Nb3Mo4 in C2/m, (001) surface, 7.1 Å film / MACE-MPA-0 (machine-learned potential) / surface energy: 2.79 J/m²
TiVC2(10-10) in R-3m, film 5.2 angstroms in thickness / DFT-PBE / surface energy: 3.65 J/m²
ordered Ni2Zn0.5Cd0.5O4 in I-4 / DFT-PBE (remark: doubtful: it includes the strain energy of another functional's geometry) / energy of mixing from Ni2ZnO4 and Ni2CdO4 in the I41/a structure: 13.08 meV/atom
3C-AlN / AM05 / longitudinal speed of sound in a polycrystal: 10.54 km/s / transverse speed of sound in a polycrystal: 6.070 km/s / elastic Debye temperature: 916.9 K; vs experimental value: AlN (P63mc): transverse speed of sound 6280 m/s (ceramic), Debye temperature 967 K (from elastic constants, from the measured elastic constants of Gerlich); AlN (wurtzite, P63mc): longitudinal speed of sound 10127 m/s, or 10.127 km/s
MnSe in R-3m / PBEsol+U / largest spin moment on one atom: 4.503 μB
TaTiSi2 in Cmmm, neutral Ta monovacancy (V_Ta), calculated in a cell of 32 atoms / DFT-PBE / mean outward shift of the defect site's first shell of neighbours: -0.121 Å / largest shift of a host atom: 0.280 Å
NiCuSi(110) in F-43m, film 3.8 angstroms in thickness / DFT-PBEsol / density of states within about 0.2 eV of the Fermi level: 0.678 states/eV per atom
Be5O4S in R3m, neutral Be monovacancy (V_Be) (site 4 of 5), 40-site supercell, all Δμ = 0 relative to the elemental phases / DFT (LDA) (remark: doubtful: it includes the strain energy of another functional's geometry) / formation energy: 3.47 eV
ZrSi2 in Cmcm, (110) surface, 14.3 Å film / DFT-r2SCAN (remark: doubtful: it includes the strain energy of another functional's geometry) / surface energy: 1.88 J/m²
Ta2NbCN2 in P1, neutral Ta monovacancy (V_Ta) (3-fold site), 36-site supercell, all Δμ = 0 relative to the elemental phases / r2SCAN+SOC (remark: doubtful: it includes the strain energy of another functional's geometry) / formation energy: 5.44 eV
HfNiSi2 in Pmn2_1 / WC / density of states within about 0.2 eV of the Fermi level: 0.294 states/eV per atom
LiAl3 in I4/mmm, (100) surface, 8.1 Å film / PW91 (remark: doubtful: it includes the strain energy of another functional's geometry) / surface energy: 0.86 J/m²
vaesite (NiS2), Pt-on-Ni substitution (Pt_Ni), 1 out of 8 / DFT-PBEsol / substitution energy: 0.49 eV
ordered W0.5Mo0.5SSe in P-6m2, As-on-S substitution (As_S), 1 out of 8 / PBE+D3(BJ) / lattice constant a: 3.229 Å / lattice constant c: 12.30 Å / mean distance from the doped site to its 3 nearest neighbours: 2.544 Å / change in volume per atom: -0.180 %
In4GaP4As in Cm, neutral As-on-P antisite (site 3 of 4), 30-atom cell, from the pure elements / DFT-PBE / formation energy: -0.09 eV
Mo2S3Se in Cm, sheet, 1 layer / HSE06@PBE / calculated band gap: 2.24 eV; vs experimental value: Mo2S3Se (alloy, P63/mmc): optical gap 1.79 eV (1 layer, photoluminescence)
TiV3Al2C2 in P3m1, neutral antisite Al on the Ti sublattice (Al_Ti), 32-site supercell, all Δμ = 0 relative to the elemental phases / optB88-vdW (remark: doubtful: it includes the strain energy of another functional's geometry) / formation energy: 1.60 eV
Ag4TiS4 in I-42m / DFT-PBEsol / bulk modulus: 57 GPa
In2Te5(100) in I4/m, film 8.0 angstroms in thickness / SevenNet-l3i5 (machine-learned potential) / surface energy: 0.06 J/m²
Ca2SnO4 in Pbam / DFT-PBEsol / calculated smallest direct gap: 2.905 eV; vs experimental value: band gap 5.05 eV
ordered W0.5Mo0.5S0.5Te1.5 in P3m1, neutral Te monovacancy (V_Te) (site 1 of 3), calculated in a cell of 24 atoms / HSE06@PBE / calculated widest gap near the Fermi level: 0.735 eV / calculated gap between filled and empty levels: 0.735 eV
ordered Sr0.5Ca0.5TiO3(100) in I-42m, film 10.8 angstroms in thickness / DFT-PBE / ionization energy: 6.38 eV
ordered ZnSe0.5S0.25Te0.25 in Pm / Stillinger-Weber (force field) / transverse speed of sound in a polycrystal: 2.571 km/s / elastic Debye temperature: 298.6 K
HfNbN2(11-20) in P-6m2, film 4.6 angstroms in thickness / DFT-PBE / density of states within about 0.2 eV of the Fermi level: 0.726 states/eV per atom
TiSnSe4 in P2/m / DFT-r2SCAN / density of states within about 0.2 eV of the Fermi level: 0.241 states/eV per atom
tetragonal scheelite BiVO4(001), film 11.6 angstroms in thickness / DFT-PBE (remark: doubtful: it includes the strain energy of another functional's geometry) / surface energy: 0.33 J/m²
SrMg3 in P6_3/mmc / DFT-r2SCAN / formation energy: 0.00 eV per atom
MoFeAl(100) in I4mm, film 7.1 angstroms in thickness / MACE-MPA-0 (machine-learned potential) / surface energy: 2.66 J/m²
Ti in Fm-3m, (110) surface, 14.3 Å film / DFT-r2SCAN / surface energy: 2.01 J/m²; vs experimental value: Ti (phase not stated): mean surface energy 1.69 J/m² (solid-vapor, at the melting point)
Si4Ge3C in P-43m / WC (remark: doubtful: it includes the strain energy of another functional's geometry) / formation energy: 0.19 eV per atom
SrAlSi in P-6m2, Ga-on-Al substitution (Ga_Al), 1 out of 8 / DFT-PBEsol / density of states within about 0.4 eV of the Fermi level: 0.389 states/eV per atom
SnSSe in P3m1, 2D sheet, 3 layers thick / PBE+D3(BJ) (remark: doubtful) / electron affinity: 5.18 eV